Simulation summary

Q: What does r²SCAN give for monoclinic La2BiO3 in C2/m, No. 12?
A: The atomic volume is 23.4 Å3/atom.

Task: estimate the HSE06 result for tetragonal Cd4SnSe5 in I4/mmm, No. 139 (+2% [110] uniaxial strain).
Answer: atomic volume 24.0 Å3/atom

Task: estimate the PBEsol result for PtCu2Al2 in Cm.
Answer: atomic volume 13.2 Å3/atom

Q: What does r²SCAN give for FrAu3S2 in C2/m?
A: The atomic volume is 30.9 Å3/atom.

Q: What does HSE06 give for monoclinic Y2Hf2O7 in C2/m, No. 12?
A: The atomic volume is 16.1 Å3/atom.

Task: estimate the r²SCAN+rVV10 result for rhombohedral Ta2CoAl3 in R-3m, No. 166 (at a pressure of 2.5 GPa).
Answer: atomic volume 14.3 Å3/atom

Q: What does SOGGA give for Hf3NbAl2C2 in P3m1?
A: The atomic volume is 15.6 Å3/atom.

Q: What does PBEsol give for MgTe in Fm-3m?
A: The atomic volume is 25.8 Å3/atom.
Experiment gives MgTe (P63mc) a volume of 32.42 Å³/atom (diffraction).

Task: estimate the PET-OMat-S (machine-learned potential) result for trigonal K2TiCl6 in P-3m1, No. 164.
Answer: atomic volume 28.5 Å3/atom
Experimentally, K2TiCl6 (Fm-3m) has a volume of 26.08 Å³/atom (diffraction).

Task: estimate the r²SCAN result for RbKCa2Sb2 in P4mm.
Answer: atomic volume 40.3 Å3/atom

Task: estimate the CHGNet 0.3.0 (machine-learned potential) result for Ba2SrLa3Ca6 in I4mm.
Answer: atomic volume 45.2 Å3/atom

Task: estimate the PBEsol result for tetragonal Y2SiMoO8 in I-4, No. 82.
Answer: atomic volume 11.4 Å3/atom

Q: What does r²SCAN give for L12 TiPt3 in Pm-3m, No. 221?
A: The atomic volume is 15.1 Å3/atom.
Experimentally, TiPt3 (Pm-3m) has a volume of 14.80 Å³/atom (diffraction).

Q: What does PBEsol give for MgSnN2 in I-42d (-1% uniaxial strain along [100])?
A: The atomic volume is 13.9 Å3/atom.

Task: estimate the PBEsol result for tetragonal Au2Sn in I4/mcm, No. 140.
Answer: atomic volume 20.9 Å3/atom

Q: What does GAM give for rhombohedral Pb7Si3C4 in R3m, No. 160?
A: The atomic volume is 24.1 Å3/atom.

Task: estimate the SOGGA11 result for VNi2Si2 in P4/mbm.
Answer: atomic volume 12.5 Å3/atom

Task: estimate the r²SCAN+rVV10 result for Ti4TaCo3 in P4/mmm.
Answer: atomic volume 13.9 Å3/atom

Q: What does TM give for rhombohedral VRuCoSi3 in R3m, No. 160 (at a pressure of 12 GPa)?
A: The atomic volume is 13.1 Å3/atom.

Task: estimate the PBEsol result for tetragonal MgLuNO in P4/mmm, No. 123.
Answer: atomic volume 11.8 Å3/atom

Q: What does PET-MAD-S 1.6 (machine-learned potential) give for rhombohedral GaAuBi2 in R3m, No. 160 (at a pressure of 3 GPa)?
A: The atomic volume is 30.2 Å3/atom.

Task: estimate the MS-B86bl result for tetragonal ZnO in I4/m, No. 87.
Answer: atomic volume 14.6 Å3/atom
In the lab, ZnO (P63mc) shows a volume of 11.90 Å³/atom (298 K, diffraction).

Task: estimate the PET-OMat-S (machine-learned potential) result for Fe3N in P6322.
Answer: atomic volume 10.1 Å3/atom
Experimentally, it has a volume of 10.58 Å³/atom (diffraction).

Task: estimate the HSE06 result for Sc4InN5 in Immm.
Answer: atomic volume 11.5 Å3/atom